SrZn2P2 (space group I4/mmm); HSE03; calculated E_gap: 0.70 eV [experiment: SrZn2P2 (P-3m1): band gap 1.7 eV (powder, diffuse reflectance)]
ordered Ga0.5Al0.5P0.5Sb0.5 (space group P2221, orthorhombic); PET-MAD-S 1.6 (machine-learned potential); E_f: -0.36 eV per atom
ordered Sn0.5Ge1.5SiN4 (space group R3m, rhombohedral); HSE06 hybrid DFT; calculated E_gap: 3.35 eV
Cu2ZnSnSe4 (space group P-42m); LAK; average DOS within approximately ±0.4 eV of the Fermi level: 0.168 states/eV per atom
ordered Hf0.5Ti0.5O2 (space group P2/c, monoclinic); HSE06 hybrid DFT; calculated minimum vertical band gap: 4.526 eV
ordered PbZnS1.5Se0.5 (space group P3m1, trigonal); r2SCAN meta-GGA; average electron effective mass: 0.43 m0
ZrTaSi (space group Imma, orthorhombic); HSE06 hybrid DFT; atomic volume: 17.8 Å³/atom
ordered InAs0.4Sb0.6 (space group R-3m, rhombohedral); DFT (PBEsol); elastic constant C33: 79.99 GPa; elastic constant C44: 35.11 GPa; VRH Poisson's ratio: 0.334; longitudinal sound velocity v_l (polycrystalline): 3.598 km/s; aggregate shear-wave velocity V_S: 1.796 km/s; Debye temperature from elastic constants: 203.9 K
AgTaCl6 (space group R-3, rhombohedral), +1.5% biaxial strain in the (0001) plane, other dimensions held; HSE06 hybrid DFT; lowest zone-center optical phonon frequency (negative if imaginary): 26.46 cm⁻¹
ZrPd2O6 (space group P-31m, trigonal), +1% uniaxial strain along [1-100], other dimensions held; DFT (PBEsol) (remark: without LO-TO splitting); highest Γ-point phonon frequency: 705 cm⁻¹
CuZn2AlTe4 (space group I-42m, tetragonal); DFT (PBEsol) (remark: doubtful); mean electronic dielectric constant ε_∞: 9.612; κ_l,avg (300 K): 12.26 W/m-K; κ_lat ⊥ c at 300 K: 12.32 W/m-K; phonon thermal conductivity along the c-axis at 300 K: 12.12 W/m-K; Tr(κ_L)/3 at 300 K with zero isotopic mass variance: 12.61 W/m-K; orientationally averaged refractive index in the long-wavelength limit: 3.100
ordered Ba0.5Sr0.5ZnGe (space group P-3m1, trigonal); rSCAN; average DOS within approximately ±0.2 eV of the Fermi level: 0.196 states/eV per atom
Sn2As2Te5 (space group P-3m1, trigonal), -1% biaxial strain in the (0001) plane; DFT-LDA (remark: doubtful); lowest zone-center optical phonon frequency (negative if imaginary): 31.14 cm⁻¹
SrSc2HfO6 (space group R-3, rhombohedral); DFT (PBEsol); B_0: 104 GPa
HfW2C3 (space group P-3m1, trigonal), on the lattice of HfNb2C3; HISS+SOC; average DOS within approximately ±0.2 eV of the Fermi level: 0.408 states/eV per atom
Ba2Co3S5 (space group Cmmm, orthorhombic); HSE06 hybrid DFT (remark: not the ground state; doubtful); magnetization M: 0.73 μB per atom
ordered Sn0.2Ge0.4Si0.4 (space group R3m, rhombohedral); PET-OMAD-S (machine-learned potential); elastic constant C44: 31.08 GPa; VRH Poisson's ratio: 0.268; empirically estimated Vickers hardness: 5.320 GPa; longitudinal sound velocity v_l (polycrystalline): 4.986 km/s; aggregate shear-wave velocity V_S: 2.806 km/s; Debye temperature from elastic constants: 323.3 K
Hf2SnS4TeSe (space group Cm); r2SCAN-L; average DOS within approximately ±0.4 eV of the Fermi level: 0.172 states/eV per atom
ordered Mg0.25Zn0.75O (space group P-4m2, tetragonal), +2% biaxial strain in the (001) plane; DFT (PBEsol); calculated E_gap: 1.09 eV [experiment: Mg0.25Zn0.75O (alloy, wurtzite, P63mc): band gap 3.8 eV (film, 300 K, optical absorption)]
Ta4NiIr7 (space group C2/m, monoclinic); optB86b-vdW; average DOS within approximately ±0.4 eV of the Fermi level: 0.589 states/eV per atom
W2MoS4Se2 (space group P-6m2, hexagonal); GFN1-xTB (tight binding) (remark: doubtful: it relaxed to a cell whose proportions differ from the given one's by over 8%); atomic volume: 18.1 Å³/atom
Cs2MgH4 (space group I4/mmm, tetragonal), -2.4% biaxial strain in the (100) plane; r2SCAN meta-GGA; lattice parameter c: 14.49 Å; density ρ: 3.696 g/cm³; average nearest-neighbour interatomic distance: 2.292 Å; minimum distance from Mg to its nearest neighbors: 1.922 Å; longest Mg bond length in the first coordination shell: 2.177 Å; (100) out-of-plane strain: 1.441 % [experiment: unstrained Cs2MgH4 (I4/mmm): a = 4.326, c = 14.76 Å (X-ray and neutron powder diffraction at ambient conditions)]
CaCuZn (space group Imma, orthorhombic); HSE06 hybrid DFT; E_f: -0.14 eV per atom
LaPd3Si (space group P4mm); r2SCAN meta-GGA; ρ(300 K): 36.5 uOhm cm
TiSnTaS6 (space group P3m1, trigonal); HSE06 hybrid DFT; calculated E_gap: 0.00 eV
BaZnSn (space group C2/m, monoclinic); DFT (PBEsol); calculated E_gap: 0.00 eV
CaMgTe2 (space group P-4m2, tetragonal); PET-OMat-S (machine-learned potential); κ_l,avg (300 K): 3.086 W/m-K; κ_lat ⊥ c at 300 K: 3.671 W/m-K; phonon thermal conductivity along the c-axis at 300 K: 1.914 W/m-K; Tr(κ_L)/3 at 300 K with zero isotopic mass variance: 3.144 W/m-K
CaTe (space group F-43m); PET-OMat-S (machine-learned potential); atomic volume: 45.0 Å³/atom [experiment: CaTe (Fm-3m): volume 31.93 Å³/atom (diffraction)]
ordered Ta4Al0.5Ga0.5Ge (space group P422, tetragonal), -1.2% biaxial strain in the (001) plane; DFT (PBEsol); lowest zone-center optical phonon frequency (negative if imaginary): 92.52 cm⁻¹
iron digermanide (space group P42/mnm, tetragonal); r2SCAN meta-GGA (remark: without LO-TO splitting); highest Γ-point phonon frequency: 356 cm⁻¹
Yb6NbO12 (space group R-3, rhombohedral); DFT (PBEsol); lowest zone-center optical phonon frequency (negative if imaginary): 93.07 cm⁻¹
Zr3S2Se4 (space group R3, rhombohedral), +2% uniaxial strain along [0001], other dimensions held; r2SCAN+D3(BJ); calculated minimum vertical band gap: 1.407 eV